Simulation summary

We ran DFT-LDA on a silicon substitutional on zinc (Si_Zn) (site 2 of 5) in ZnS (Cm, #8) (sublattice concentration 1/15) and found that its calculated largest energy gap near the Fermi level is 0.858 eV and its calculated E_LUMO − E_HOMO is 0.858 eV. Experiment gives undoped ZnS (cubic, F-43m) a band gap of 3.8 eV (single crystal). When a gallium substitutional on indium (Ga_In) in CrVO4-type InPO4 (sublattice concentration 1/8) is calculated with hybrid DFT (HSE06), the calculated largest energy gap near the Fermi level is 4.541 eV and the calculated E_LUMO − E_HOMO is 4.541 eV. In experiments on undoped InPO4 (orthorhombic, Cmcm), the band gap is 4.5 eV. We ran hybrid DFT (HSE06) on α-Na2UO4 and found that its calculated largest energy gap near the Fermi level is 3.875 eV and its calculated E_LUMO − E_HOMO is 3.875 eV. When a neutral yttrium-site vacancy (V_Y) (site 2 of 3) in Y4S3O4 (Amm2, #38) (33-atom supercell) is calculated with DFT (r2SCAN), the calculated largest energy gap near the Fermi level is 1.340 eV and the calculated E_LUMO − E_HOMO is 0.211 eV. When ordered MoS0.5Se0.75Te0.75 (P1, #1) is calculated with hybrid DFT (HSE06), the calculated largest energy gap near the Fermi level is 1.198 eV and the calculated E_LUMO − E_HOMO is 1.198 eV. We ran mBEEF on β-AgAlO2 and found that its calculated largest energy gap near the Fermi level is 1.418 eV and its calculated E_LUMO − E_HOMO is 1.418 eV. Measurements on it find an optical gap of 2.8 eV (give or take 0.1, at an unstated temperature, by diffuse reflectance, on a powder). When a hydrogen substitutional on fluorine (H_F) (site 3 of 3) in UOF4 (R3m, #160) (sublattice concentration 1/24) is calculated with DFT (PBEsol), the calculated largest energy gap near the Fermi level is 1.326 eV and the calculated E_LUMO − E_HOMO is 1.326 eV. When a chromium substitutional on vanadium (Cr_V) in tetragonal scheelite BiVO4 (I4_1/a, #88) (sublattice concentration 1/4) is calculated with hybrid DFT (HSE06) (remark: doubtful: the cell isn't fully relaxed), the calculated largest energy gap near the Fermi level is 2.299 eV, the calculated E_LUMO − E_HOMO is 2.299 eV, the total magnetic moment per cell is 1 Bohr magnetons and the largest on-site spin moment is 0.832 Bohr magnetons. We ran evGW@r2SCAN on Sc substituting for Al in AlN (P42/mnm) (1 in 32) and found that its calculated largest energy gap near the Fermi level is 5.992 eV and its calculated E_LUMO − E_HOMO is 5.992 eV. Experiment gives undoped AlN (wurtzite, P63mc) a band gap of 6.2 eV (298 K). We ran r2SCAN+rVV10 on ordered MgSnP1.5As0.5 (C2, #5) and found that its calculated largest energy gap near the Fermi level is 1.522 eV and its calculated E_LUMO − E_HOMO is 1.522 eV. We ran DFT (r2SCAN) on In substituting for Cd (site 2 of 3) in ZnCdTe2 (P3m1) (16.7% In) (remark: doubtful: the moment doesn't fit the electron count, so bands are partly filled on this k-mesh) and found that its calculated largest energy gap near the Fermi level is 0.312 eV and its calculated E_LUMO − E_HOMO is 0.000 eV. We ran DFT (r2SCAN) on neutral interstitial titanium (Ti_i) in MnTiF6 (R-3, #148) (32-atom supercell) and found that its calculated largest energy gap near the Fermi level is 0.982 eV and its calculated E_LUMO − E_HOMO is 0.019 eV. When A-type Gd2O3 is calculated with B1WC, the calculated largest energy gap near the Fermi level is 5.104 eV, the calculated E_LUMO − E_HOMO is 5.104 eV and the largest on-site spin moment is 6.829 Bohr magnetons. Experimentally, Gd2O3 (bixbyite, Ia-3) has a band gap of 5.3 eV. When a neutral arsenic-site vacancy (V_As) (site 2 of 2) in MnHfAs2O8 (I-4m2, #119) (36-atom supercell) is calculated with r2SCAN+rVV10 (remark: not the ground state; doubtful), the calculated largest energy gap near the Fermi level is 0.721 eV and the calculated E_LUMO − E_HOMO is 0.020 eV. We ran hybrid DFT (HSE06) on Cs6Li9S2Br13 (P1, #1) (middle dopant–dopant configuration) and found that its calculated largest energy gap near the Fermi level is 3.599 eV, its calculated E_LUMO − E_HOMO is 3.599 eV and its E(pair) − E(isolated defects) is -1.829 eV. We ran LC-ωPBE on a neutral Te vacancy (site 6 of 9) in Zn10STe9 (P1) (40-atom cell) and found that its calculated largest energy gap near the Fermi level is 6.001 eV and its calculated E_LUMO − E_HOMO is 6.001 eV. When a molybdenum substitutional on tungsten (Mo_W) in double perovskite Ca2MnWO6 (sublattice concentration 1/4) is calculated with r2SCAN+rVV10 (remark: not the ground state), the calculated largest energy gap near the Fermi level is 0.498 eV and the calculated E_LUMO − E_HOMO is 0.498 eV. When a barium substitutional on calcium (Ba_Ca) in CaV2O5 (P2_1/m, #11) (sublattice concentration 1/4) is calculated with r2SCAN+D3(BJ), the calculated largest energy gap near the Fermi level is 2.073 eV and the calculated E_LUMO − E_HOMO is 1.116 eV. We ran r2SCAN+D4 on a bismuth substitutional on selenium (Bi_Se) (site 3 of 4) in MgCd5Se4Te2 (P3m1, #156) (sublattice concentration 1/12) (remark: doubtful: the moment doesn't fit the electron count, so bands are partly filled on this k-mesh) and found that its calculated largest energy gap near the Fermi level is 0.618 eV and its calculated E_LUMO − E_HOMO is 0.000 eV. We ran hybrid DFT (HSE06) on a silicon substitutional on gallium (Si_Ga) in defect stannite ZnGa2Se4 (sublattice concentration 1/10) and found that its calculated largest energy gap near the Fermi level is 1.908 eV and its calculated E_LUMO − E_HOMO is 0.000 eV. Measurements on undoped ZnGa2Se4 (defective stannite, I-42m) find a band gap of 2.44 eV (single crystal, 0 K, temperature-dependent optical absorption). We ran DFT-LDA on Cs2SiH6 (Fm-3m) and found that its calculated largest energy gap near the Fermi level is 1.960 eV and its calculated E_LUMO − E_HOMO is 1.960 eV. We ran DFT (r2SCAN) on neutral interstitial aluminum (Al_i) in ordered AlP0.125As0.625Sb0.25 (Pm, #6) (48-atom supercell) and found that its calculated largest energy gap near the Fermi level is 0.730 eV and its calculated E_LUMO − E_HOMO is 0.000 eV. When an iridium substitutional on tin (Ir_Sn) (site 1 of 2) in SnS2 (R-3m, #166) (sublattice concentration 1/12) is calculated with vdW-DF2, the calculated largest energy gap near the Fermi level is 0.932 eV and the calculated E_LUMO − E_HOMO is 0.000 eV. When undoped SnS2 (hexagonal, P-3m1) is measured, the band gap is 2.3 eV. We ran DFT (r2SCAN) on a nitrogen substitutional on oxygen (N_O) (site 1 of 3) in high-pressure delta-V2O5 (x_N = 3.33%) and found that its calculated largest energy gap near the Fermi level is 0.890 eV and its calculated E_LUMO − E_HOMO is 0.890 eV. In experiments on undoped V2O5 (Pmmn), the optical gap is 2.31 eV (powder, diffuse reflectance).